compound  symmetry  case  method  remark  result  measured
Cu3Se2  #113  -  r2SCAN meta-GGA  -  atomic volume 17 Å³ per atom  volume = 17.56 Å³/atom (diffraction)
orthorhombic PdS2  Pbca  neutral Pd vacancy, Pd-rich  r²SCAN+rVV10  -  unrelaxed formation energy E_f 1.48 eV; variation of the total magnetic moment 0.0 μ_B  -
BaC4Mg3O12  #155  point defect Ni_{Mg}, in the growth that favours it most  r²SCAN with HSE06 band edges  further charges may be stable  formation energy ΔEf with the Fermi level at the center of the bandgap 0.28 eV  -
NiSi64  #215  (100) surface, 8 Si termination above 8 Si, 8 Si, 8 Si, 8 Si, 8 Si and 8 Si  r2SCAN meta-GGA  -  work function 5.0 eV  -
luzonite AsCu3S4  -  neutral point defect V_{Cu}, site 2a at 0 0 0, Cu-rich  r2SCAN meta-GGA  -  unrelaxed formation energy E_f 0.77 eV; variation of the total magnetic moment 0.0 μ_B  -
Ga2GeO5  #63  point defect H_{i}  r²SCAN with HSE06 band edges  -  ε(+/−) − Ev 4.34 eV; Ec − ε(+/−) 0.21 eV  -
Rb2UO4  I4/mmm  (001) surface, ending in Rb over O, from the bulk band edges  HSE06 hybrid DFT  -  IP 4.5 eV  -
Cl18LuNb6  #148  (10-11) surface, Cl termination above Lu, from the bulk band edges  r²SCAN+rVV10  -  IP 5.6 eV  -